revPBE+D3(BJ) run on GeN₈Si₅ [#9], -2.4% uniaxial deformation along [100], cell otherwise fixed finished: mean electron mass = 0.60 electron masses
MACE-MPA-0 (machine-learned potential) run on Ir₂TiW [#123] finished: elastic constant C44 = 69.71 GPa, Poisson's ratio (Hill average) = 0.328, longitudinal speed of sound in a polycrystal = 4.734 km/s, transverse speed of sound in a polycrystal = 2.397 km/s, elastic Debye temperature = 325.2 K
PET-OMAD-S (machine-learned potential) run on Hf₂O₈TiZr [#115], +1.6% (001) biaxial strain finished: energy relative to the unstrained cell = 5.805 meV/atom, mean in-plane stress, positive in tension = 4.356 GPa
SevenNet-0+D3(BJ) (machine-learned potential) run on CaLa2ZrO6 [P21/c] (remark: without LO-TO splitting) finished: top optical phonon = 654 cm⁻¹
PBE run on Co₂Ge₂SiTi₃ [#63] finished: largest spin moment on one atom = 0.000 μB
HSE06@PBE run on AlGa₂N₄Y [#6], -1.6% (001) biaxial strain finished: calculated band gap = 2.6 eV
GW (G₀W₀@PBE) run on B2 potassium iodide finished: calculated smallest direct gap = 5.681 eV [measured: KI (rocksalt, Fm-3m): band gap = 6.3 eV (80 K, direct, Γ15(3/2)-Γ1 interband threshold, optical absorption)]
PBEsol run on A-gadolinium oxide finished: density = 8.692 g/cm³, mean distance to the nearest neighbour = 2.297 Å, lattice constant a = 3.702 Å, lattice constant c = 5.835 Å, mean distance from the Gd site to its 7 nearest neighbours = 2.392 Å [measured: Gd2O3 (Ia-3): density = 7.407 g/cm³ (291 K, pycnometry)]
GW (G₀W₀@PBE) run on B20 ruthenium monosilicide (remark: doubtful: the step to a band edge, which was taken from another method's bands, may not hold here) finished: calculated smallest direct gap = 0.418 eV [measured: band gap = 0.31 eV (activated resistivity)]
PBE+U run on SrAl2TiO6 [R32], at 5 GPa finished: calculated smallest direct gap = 2.032 eV
LDA run on BaCaO₆Ru₂ [#44] finished: density of states within about 0.2 eV of the Fermi level = 0.855 states/eV per atom, spin polarisation near the Fermi level = 10.02 %, largest spin moment on one atom = 0.291 μB
PBEsol run on copper indium diselenide [#141] finished: volume = 20 Å³ per atom [measured: CuInSe2 (I-42d): volume = 24.26 Å³/atom (diffraction)]
r²SCAN run on CdZnSe2 [R3m] finished: lowest optical phonon at the zone centre (negative if imaginary) = 28.49 cm⁻¹
GLLB-SC run on monoclinic lithium zirconate, +3% (001) biaxial strain finished: mean electron mass = 0.95 electron masses
AM05 run on CdMg₂Se₄Sn [#123] (remark: doubtful: it includes the strain energy of another functional's geometry) finished: energy of formation = -0.8 eV per atom
PBE run on C₃Cr₂Nb₂ [#139] finished: net moment = 0.2 μB per atom
PBE run on NbNiSi₄ [#22] finished: lattice constant a = 4.609 Å, lattice constant b = 8.071 Å, lattice constant c = 8.964 Å, density = 5.258 g/cm³, mean distance to the nearest neighbour = 2.601 Å, shortest distance from Si to its first shell of neighbours = 2.594 Å
LDA run on Cd₂Hg₂SeTe₃ [#47], using the Pb₂Cd₂SeTe₃ cell parameters finished: calculated band gap = 0.0 eV
PBEsol run on AlHfN₂YZr₃ [#156] finished: energy of formation = -1.1 eV per atom
PBE run on Cd₂O₄S₂TiZr [#107] finished: mean electron mass = 0.36 electron masses
HSE06@PBE run on monoclinic gallium(III) sulfide finished: calculated smallest direct gap = 3.065 eV [measured: optical gap = 3.44 eV (α, monoclinic)]
MACE-MPA-0 (machine-learned potential) run on S₄Se₃TeZn₈ [#156] (remark: without LO-TO splitting) finished: top optical phonon = 311 cm⁻¹
PET-OMat-S (machine-learned potential) run on ZrMn6Al3As3 [P-6m2], +3% biaxial strain in the (0001) plane finished: energy relative to the unstrained cell = 24.82 meV/atom, mean in-plane stress, positive in tension = 8.431 GPa
GW (G₀W₀@PBE) run on cubic CsPbBr3 [Pm-3m], +3% uniaxial strain along [110], other dimensions held finished: calculated band gap = 2.4 eV
LDA run on Mo₃NbS₈ [#25], +2.4% (010) biaxial strain finished: density of states within about 0.4 eV of the Fermi level = 0.231 states/eV per atom, energy relative to the unstrained cell = 16.52 meV/atom, mean in-plane stress, positive in tension = 6.287 GPa
PET-OMat-S (machine-learned potential) run on Mg₈SSe₄Te₃ [#156] finished: lowest optical phonon at the zone centre (negative if imaginary) = 19.15 cm⁻¹
r²SCAN run on HfN₆Nb₅ [#12], -3.6% [100] uniaxial strain finished: lattice constant a = 15.54 Å, lattice constant b = 3.155 Å, lattice constant c = 5.619 Å, density = 9.329 g/cm³, mean distance to the nearest neighbour = 2.173 Å, shortest distance from N to its first shell of neighbours = 2.150 Å
SCC-DFTB (tight binding) run on hexagonal diamond silicon [#194], +1% (101̄0) biaxial strain (remark: without LO-TO splitting) finished: top optical phonon = 505 cm⁻¹ [measured: unstrained Si (4-layer polytype, P63/mmc): highest zone-centre phonon = 516 cm⁻¹ (powder, Raman at room temperature)]
PBEsol run on VHfS2Se2, sheet, +2% uniaxial strain along a shortest lattice vector, other dimensions held (remark: doubtful) finished: work function = 5.5 eV
PBEsol run on In₂LaN₃ [#164] finished: elastic constant C33 = 262.8 GPa, elastic constant C44 = 62.45 GPa
HSE06@PBE run on In2SeS, sheet, +1.5% biaxial strain in its plane (remark: doubtful) finished: electron affinity = 4.4 eV
GFN1-xTB (tight binding) run on AlGa₃N₄ [#215] finished: volume = 13 Å³ per atom